DFT results

Crystal & Symmetry & Case & measured & Method & Remark & Result \\
\hline
ZnTcO$_{3}$F$_{3}$ & P2$_{1}$, monoclinic & - & - & HSE & - & calculated direct band gap 3.90 eV; calculated fundamental gap including spin–orbit effects 3.81 eV \\
YAgTe$_{2}$ & P$\bar{4}$2$_{1}$m, tetragonal & - & density = 6.45 g/cm³ (tetragonal, AgGdTe2 type, X-ray) & r2SCANh & - & calculated direct band gap 1.64 eV; calculated fundamental gap including spin–orbit effects 1.56 eV; mass per unit volume 6.27 g/cm³; energy relative to competing phases -2 meV atom⁻¹ \\
WSeS & P31c & - & WSeS (alloy, P63/mmc): optical gap = 1.77 eV (1 layer, micro-photoluminescence peak) & HSE & - & calculated direct band gap 1.82 eV \\
K$_{2}$Zn$_{3}$Se$_{4}$ & Ibam, orthorhombic & - & K2Zn3Se4 (P2/c): band gap = 2.97 eV (powder, diffuse reflectance) & HSE & - & calculated direct band gap 3.01 eV; mass per unit volume 4.12 g/cm³; energy relative to competing phases 0 meV atom⁻¹ \\
Ba$_{2}$Ti$_{2}$Si$_{3}$O$_{12}$ & P2$_{1}$3, cubic & - & - & HSE & - & calculated direct band gap 4.83 eV; calculated fundamental gap including spin–orbit effects 4.81 eV; mass per unit volume 4.31 g/cm³; energy relative to competing phases 39 meV atom⁻¹ \\
ZnGaSbTe & Pmn2$_{1}$, orthorhombic & - & - & HSE & - & calculated direct band gap 1.49 eV \\
Li$_{4}$HgTeO$_{6}$ & C2, monoclinic & - & - & r²SCAN & - & calculated direct band gap 2.24 eV \\
Sc$_{2}$Te$_{3}$ (scandium sesquitelluride) & R$\bar{3}$m, rhombohedral & - & - & HSE & - & calculated direct band gap 1.96 eV; calculated fundamental gap including spin–orbit effects 0.89 eV \\
MgSn$_{2}$WO$_{6}$ & R3, rhombohedral & - & - & HSE & - & calculated direct band gap 3.12 eV; calculated fundamental gap including spin–orbit effects 2.36 eV; mass per unit volume 5.05 g/cm³; energy relative to competing phases 63 meV atom⁻¹ \\
BaSe$_{3}$S$_{4}$ & P3, trigonal & - & - & HSE & - & calculated direct band gap 2.19 eV \\
Cs$_{6}$Cu$_{12}$ScTi$_{2}$Mo$_{2}$ReTe$_{8}$Se$_{12}$S$_{4}$ & Pm, monoclinic & - & - & HSE & - & calculated direct band gap 0.58 eV; calculated fundamental gap including spin–orbit effects 0.48 eV \\
CuP$_{15}$ & P2$_{1}$/c, monoclinic & - & - & HSEsol & - & calculated direct band gap 1.85 eV; mass per unit volume 2.54 g/cm³; energy relative to competing phases 14 meV atom⁻¹ \\
Nd$_{3}$SbTe$_{3}$ & P2$_{1}$3, cubic & - & - & HSE & 4f levels left out & calculated direct band gap 1.05 eV \\
RbLaSi2Te2O12 & P312 & - & - & HSE & - & calculated direct band gap 5.52 eV \\
Ge$_{17}$Te$_{2}$ & R$\bar{3}$m, rhombohedral & - & - & HSE & - & calculated direct band gap 0.46 eV \\
InAlO3 & C2/m & - & - & HSE & - & calculated direct band gap 4.45 eV \\
Ru$_{3}$SeS$_{5}$ & Pmn2$_{1}$, orthorhombic & - & - & HSE & - & calculated direct band gap 2.00 eV; calculated fundamental gap including spin–orbit effects 1.60 eV \\
Zn$_{2}$TaN$_{3}$ & Cmc2$_{1}$, orthorhombic & - & - & HSE & - & calculated direct band gap 3.67 eV; mass per unit volume 7.71 g/cm³; energy relative to competing phases -66 meV atom⁻¹ \\
K$_{2}$Nb(O$_{2}$)F$_{5}$ & Cmcm, orthorhombic & - & - & r2SCAN+rVV10 & - & calculated direct band gap 3.61 eV \\
Al$_{3}$SbP$_{2}$ & P$\bar{4}$m2, tetragonal & - & - & HSE & - & calculated direct band gap 1.37 eV; calculated fundamental gap including spin–orbit effects 1.10 eV \\
SrFeSi$_{4}$O$_{10}$ & P4/ncc, tetragonal & - & - & r2SCAN+U & - & calculated direct band gap 3.89 eV \\
Na2ZnGeO4 & I-4 & - & - & HSE & - & calculated direct band gap 4.50 eV; calculated fundamental gap including spin–orbit effects 4.50 eV; mass per unit volume 3.89 g/cm³; energy relative to competing phases 12 meV atom⁻¹ \\
wurtz-stannite Cu$_{2}$MgSiSe$_{4}$ & - & - & density = 4.676 g/cm³ (orthorhombic, single crystal, calculated from X-ray cell) & HSE & - & calculated direct band gap 2.11 eV; calculated fundamental gap including spin–orbit effects 2.08 eV; mass per unit volume 4.61 g/cm³; energy relative to competing phases -16 meV atom⁻¹ \\
CdIn$_{2}$GeN$_{4}$ & I$\bar{4}$2m, tetragonal & - & - & HSE & - & calculated direct band gap 1.19 eV; calculated fundamental gap including spin–orbit effects 1.19 eV \\
(C$_{16}$H$_{17}$ONSe)(C$_{16}$H$_{17}$O$_{2}$N) & P1, triclinic & - & - & r2SCAN+D4 & - & calculated direct band gap 2.49 eV \\
Ba$_{4}$O(O$_{2}$)$_{3}$ & P4mm, tetragonal & - & - & PBE0 & - & calculated direct band gap 4.41 eV; mass per unit volume 5.60 g/cm³; energy relative to competing phases 0 meV atom⁻¹ \\
K2Sr8Te9 & R-3m & - & - & vdW-DF-cx & - & calculated direct band gap 2.12 eV \\
K$_{16}$Hg$_{5}$Te$_{8}$ & P4/mmm, tetragonal & - & - & HSE & - & calculated direct band gap 1.50 eV \\
ZnBe$_{2}$S$_{3}$ & P3$_{1}$, trigonal & - & - & HSE & - & calculated direct band gap 4.91 eV \\
SrCuScS$_{3}$ & Cmcm, orthorhombic & - & band gap = 2.24 eV (powder, diffuse reflectance) & HSE & - & calculated direct band gap 2.13 eV; calculated fundamental gap including spin–orbit effects 1.88 eV \\
CdZnGe2As4 & I-4 & no spin & - & HSE & - & calculated direct band gap 0.68 eV; mass per unit volume 5.38 g/cm³ \\
InAlSiS$_{4}$ & I222, orthorhombic & - & - & GGA-PBEsol & - & calculated direct band gap 2.40 eV \\